Computed values

Experimentally, Ba2SnSe3F2 (Pnma) has a volume of 25.42 Å³/atom (diffraction). When Ba2SnSe3F2 in Pnma is calculated with r²SCAN+rVV10, the volume is 25 Å³/atom. We ran r2SCAN on the (11-26) facet of Ba3Y4O9 in R3 and found that its surface energy is 1.1 J/m2. We ran RPBE on the (112) facet of ThAu2InAl in P4/nmm and found that its adsorption energy of N by RPBE is -0.82 eV. We ran an optimally tuned hybrid with spin-orbit coupling on MgZrN2 in I41/amd and found that its computed band gap is 1.5 eV. When Mg4CrO4N in I4/mmm is calculated with r²SCAN+rVV10, the volume is 9 Å³/atom. When potassium plumbite in P-1 is calculated with DD-r²SCANH with spin-orbit coupling, the excess of the least direct gap over the band gap by DD-r2SCANH is 0.00 eV. We ran r2SCAN on LuMnVO4 in P4122 and found that its bulk modulus is 151 GPa. We ran r2SCAN on the (110) surface of CsBaBiTeO6 in F-43m and found that its surface energy is 0.6 J/m2. We ran r²SCAN+rVV10 on the (001) facet of MgAl2Te4 in I-42m and found that its surface energy is 0.5 J/m2. We ran r2SCAN on the (101) facet of alpha-molybdenum disilicide and found that its surface energy is 2.3 J/m2. When HfZr2Ru2Pd2 in I4/mmm is calculated with r2SCAN, the computed band gap is 0.0 eV. We ran r²SCAN+rVV10 on the (010) surface of Ba11Ca6MgB12N24 in Cm (remark: perhaps lowered by a distortion) and found that its surface energy is 1.1 J/m2.